Computed values

formula & symmetry & case & functional & remark & result & measured \\
\hline
Mg$_2$ZrLi & P4/mmm, tetragonal & - & DFT (PBEsol) & - & lowest optical phonon at the zone centre (negative if imaginary) 156.3 cm⁻¹ & - \\
Ni$_5$AuSn$_6$ & R-3, rhombohedral & at 12 GPa & r2SCAN meta-GGA & without LO-TO splitting & top optical phonon 298 cm⁻¹ & - \\
Sr2Pb4Sb3As & Cm & - & r2SCAN meta-GGA & - & energy of formation -0.6 eV per atom & - \\
MnAgGa & P63/mmc & - & MS-PBEl & - & net moment 1.2 μB per atom & - \\
MgHg6Se6Te & R3m & - & r2SCAN meta-GGA & - & volume 30 Å³ per atom & - \\
Sr7CaP4 & R3m & - & HSE06 hybrid DFT & - & density of states within about 0.4 eV of the Fermi level 0.388 states/eV per atom & - \\
RhCuTe$_4$ & P2/m, monoclinic & at 2 GPa & r2SCAN+SOC & - & density of states within about 0.2 eV of the Fermi level 0.362 states/eV per atom & - \\
Sr2Fe2OS2F2 & I4/mmm & - & r2SCAN+rVV10 & - & energy of formation -2.4 eV per atom & - \\
SrIn$_2$O$_4$ & P2$_1$, monoclinic & - & DFT (PBEsol) & without LO-TO splitting & top optical phonon 628 cm⁻¹ & - \\
AgCuZnTiSe4 & I-4 & - & HSE12 & - & volume 24 Å³ per atom & - \\
CsClF$_6$ & R-3m, rhombohedral & +2% uniaxial strain along [11-20], other dimensions held & DFT-LDA & - & calculated band gap 3.2 eV & - \\
Hf$_3$SnO$_8$ & I-42m, tetragonal & +3.6% biaxial strain in the (001) plane, other dimensions held & mBEEF & - & calculated band gap 3.6 eV & - \\
BaCrF$_6$ & R-3m, rhombohedral & at 12 GPa & r2SCAN+rVV10 & - & volume 12 Å³ per atom & BaCrF6 (R-3m) at ambient pressure: volume = 13.83 Å³/atom (diffraction) \\
ScIrGa$_2$ & Cmcm, orthorhombic & - & optB88-vdW & - & density of states within about 0.2 eV of the Fermi level 0.614 states/eV per atom & - \\
Sr$_3$CaRu$_4$P$_4$ & I4mm, tetragonal & - & optB88-vdW & - & density of states within about 0.4 eV of the Fermi level 0.565 states/eV per atom & - \\
ordered Al$_{1.5}$In$_{0.5}$S$_3$ & Cm, monoclinic & +2% biaxial strain in the (001) plane & SCAN+rVV10 & - & energy relative to the unstrained cell 4.691 meV/atom; mean in-plane stress, positive in tension 1.526 GPa & - \\
GdTeSe$_2$O & P4/nmm, tetragonal & - & r2SCAN meta-GGA & - & density of states within about 0.2 eV of the Fermi level 0.134 states/eV per atom; spin polarisation near the Fermi level 0.12 %; shear modulus (Hill average) 31.12 GPa; Young's modulus (Hill average) 80.84 GPa; elastic constant C11 131.5 GPa; elastic constant C12 89.00 GPa & - \\
HfZr$_2$TaN$_4$ & P3m1, trigonal & - & r2SCAN meta-GGA & - & energy of formation -1.7 eV per atom & - \\
Sr$_2$InO$_3$H & I4mm, tetragonal & - & r2SCAN+D3(BJ) & doubtful: it includes the strain energy of another functional's geometry & energy of formation -2.1 eV per atom & - \\
YScN2 & Pmmn & +0.75% biaxial strain in the (001) plane & N12 & - & volume 13 Å³ per atom & - \\
HfPd$_6$Cd & P4/mmm, tetragonal & on the lattice of HfPd6In & r2SCAN+SOC & - & calculated band gap 0.0 eV & - \\
YScAlN3 & P3m1 & - & LAK & - & volume 12 Å³ per atom & - \\
YMgLaAg & F-43m, cubic & - & HSE06 hybrid DFT & doubtful: it includes the strain energy of another functional's geometry & energy of formation -0.2 eV per atom & - \\
RbLiZnS$_2$ & C2/c, monoclinic & +4.5% biaxial strain in the (100) plane & r2SCAN meta-GGA & without LO-TO splitting & top optical phonon 358 cm⁻¹ & - \\